Calculated properties

crystal & symmetry & theory & remark & result & measured \\
\hline
CsNiF4 & Pbam, No. 55 & r2SCAN & the magnetic order is undecided & highest magnetic moment on any atom 0.92 Bohr magnetons; saturation magnetization 0.13 T; magnetic energy difference ΔE = E_other − E_FM (lowest-energy other order) 0.0 meV per magnetic atom & - \\
pyrite-type ruthenium ditelluride & - & r2SCAN & - & theoretical smallest valence-to-conduction band separation at the same k-point 0.51 eV & - \\
La3FeO5 & C2/m, No. 12 & r2SCAN+U & - & density 5.83 g/cm^3; E_compound − E_competing phases 199 meV/atom; electronic density of states at the Fermi level N(E_F) 0.02 per eV per atom & - \\
Ag2GeS3 & Cmc21, No. 36 & DD-RSH-CAM with spin-orbit coupling & - & theoretical band gap E_g 2.05 eV & band gap 1.98 eV (optical absorption edge) \\
RbCu3V4O12 & Im-3 & r2SCAN & - & atomic volume 9.8 Å³ per atom & - \\
rhombohedral Y2Fe17 & R-3m & r2SCAN & - & formation enthalpy 0.00 eV atom⁻¹ & - \\
W2IrB2 & Immm, No. 71 & PBE & - & magnetic moment 0.00 Bohr magnetons per atom & - \\
Fe2CoNi & Pm-3m, No. 221 & r2SCAN & - & magnetic moment 2.16 Bohr magnetons per atom & - \\